Calculated properties

## KTlI2 (space group R-3m), at 6 GPa
PET-OMat-S (machine-learned potential) results
V/N: 35 Å3/atom

## Cr (space group Im-3m)
MEAM (force field) results
V/N: 12 Å3/atom
measured: volume = 11.99 Å³/atom (diffraction)

## NiCr<sub>2</sub>S<sub>4</sub> (space group C2/m)
PET-OMat-S (machine-learned potential) results
V/N: 16 Å3/atom

## Zr<sub>5</sub>NbC<sub>5</sub> (space group C2/m), -0.75% uniaxial strain along [001]
DFT-HSE06 results
V/N: 14 Å3/atom

## KLiCrO<sub>4</sub> (space group I-4), +1% biaxial strain in the (001) plane
DFT-PBEsol results
V/N: 18 Å3/atom
measured: unstrained KLiCrO4 (Pna21): volume = 15.01 Å³/atom (diffraction)

## BaSrCdLaTe<sub>4</sub> (space group Imma), Imma order with 100% unlike pairs
SevenNet-0 (machine-learned potential) results
V/N: 36 Å3/atom

## TiNbCo<sub>4</sub> (space group R3m)
DFT-PBEsol results
V/N: 12 Å3/atom

## mitrofanovite Pt<sub>3</sub>Te<sub>4</sub>, at 2 GPa
MACE-MPA-0 (machine-learned potential) results
V/N: 24 Å3/atom
measured: Pt3Te4 (R-3m) at ambient pressure: volume = 23.21 Å³/atom (diffraction)